DFT results

PET-OMAD-S (machine-learned potential) gives a substitutional Mo impurity at the Ta site (Mo_Ta) in trigonal TiSi3TaC5 (No. 156) (1 in 4) an energy of substitution of 1.03 eV.
DFT (PBEsol) gives a substitutional Mn impurity at the Al site (Mn_Al) in cubic Fe3Al (No. 225) (1 in 8) an average DOS within approximately ±0.4 eV of the Fermi level of 1.100 states/eV per atom, an electron spin polarization in an energy window around E_F of -3.13 %, a total magnetic moment per cell of 45.48 μ_B and a max. atomic spin moment m_s of 2.442 μ_B.
SevenNet-0 (machine-learned potential) gives MgHgSi2As4 (Ama2) a volume per atom of 25.2 Å^3/atom.
MACE-MPA-0 (machine-learned potential) gives trigonal Fe2Ga3 (No. 164) a bulk elastic modulus of 108 GPa.
DFT (LDA) gives a substitutional S impurity at the P site (S_P) in monoclinic La4GePTe2 (No. 10) (1 in 4) an average DOS within approximately ±0.4 eV of the Fermi level of 0.344 states/eV per atom.
In experiments on undoped Se (P3121), the band gap is 1.74 eV. HSE06+D3(BJ) gives substitutional Ag (Ag_Se) in trigonal Se (No. 152) (5.56% Ag) a calculated widest band gap in the vicinity of the Fermi level of 0.628 eV.
Experimentally, Ni2SiO4 (Pnma) has an ordered moment of 2.08 μB (for Ni, 2 K, neutron powder diffraction). TM predicts that γ-Ni2SiO4 has a max. atomic spin moment m_s of 0.000 μ_B.
HSE12s predicts that the (10-10) surface of FrMnBr3 (P63/mmc) (6.6 Å film) (remark: not the ground state) has an E_vac − E_CBM of 1.49 eV.
DFT (PBEsol) predicts that a (10-10) thin film of FeB2 (about 10 Å thick, with Ru for the outermost Fe) has a vacuum work function of 4.83 eV.
r2SCAN+rVV10 predicts that Ni substituting for Rh in a sheet of RhSbS3 (1 in 8) has a vacuum work function of 5.36 eV.
DFT (LDA) gives a substitutional Zn impurity at the In site (Zn_In) in rhombohedral Sc2InC (No. 166) (1 in 7) an average DOS within approximately ±0.4 eV of the Fermi level of 0.588 states/eV per atom.
DFT (r2SCAN) predicts that the (010) surface of orthorhombic FeCoSi (No. 62) (5.6 Å film) has an average DOS within approximately ±0.2 eV of the Fermi level of 0.719 states/eV per atom, an electron spin polarization in an energy window around E_F of -39.65 % and a max. atomic spin moment m_s of 2.770 μ_B.
DFT (LDA) predicts that a nanosheet of WSnS2Se2 (remark: doubtful) has a vacuum work function of 5.90 eV.
SCAN gives a neutral Ga vacancy (4-fold site) in Ga2Al4N3As3 (P3m1) (36-atom cell) an average DOS within approximately ±0.4 eV of the Fermi level of 0.119 states/eV per atom.
hybrid DFT (HSE06) predicts that the (110) surface of orthorhombic MgVO3 (No. 63) (18.6 Å film) has an E_vac − E_CBM of 2.22 eV.
DFT (r2SCAN) gives a neutral Al-on-Ir antisite defect (Al_Ir) (11-fold site) in rhombohedral Ir3Al4 (No. 166) (28-atom cell) an average outward breathing displacement of the defect's nearest neighbours of 0.075 Å and a largest displacement of a host atom of 0.302 Å.
DFT (PBEsol) predicts that the (001) surface of ReAl12 (Im-3) (3.7 Å film) has a vacuum work function of 4.18 eV.
DFT (PBEsol) predicts that the (100) surface of tetragonal GdCuOSe (No. 129) (5.8 Å film) has a calculated bandgap of 0.39 eV.
DFT (PBEsol) gives a neutral missing In atom (v_In) in tetragonal Mn2FeInN (No. 123) (30-atom cell, from the pure elements) (remark: doubtful: it relaxed to a cell whose proportions differ from the given one's by over 8%) a formation energy E_f of 2.16 eV.
r2SCAN+D3(BJ) gives a nanosheet of CdCl2-type NiO2 (4 layers) a conduction-band effective mass of 0.85 m_0.
DFT (r2SCAN) gives a substitutional Ba impurity at the Y site (Ba_Y) in orthorhombic YAlO3 (1 in 8) a total magnetic moment per cell of 1 μ_B and a max. atomic spin moment m_s of 0.188 μ_B.
HSEsol predicts that the (0001) surface of D024 TiPt3 (No. 194) (6.7 Å film) (remark: doubtful: it includes the strain energy of another functional's geometry) has a γ_surf of 2.32 J/m2.
DFT (PBEsol) predicts that a substitutional Sn impurity at the Al site (Sn_Al) in tetragonal Cu2GaAlSe4 (No. 121) (1 in 5) has an energy of substitution of 1.81 eV.
hybrid DFT (HSE06) predicts that a substitutional Mg impurity at the Zn site (Mg_Zn) (site 3 of 3) in monoclinic SrCa2Zn9 (No. 12) (1 in 27) has an average DOS within approximately ±0.4 eV of the Fermi level of 0.372 states/eV per atom.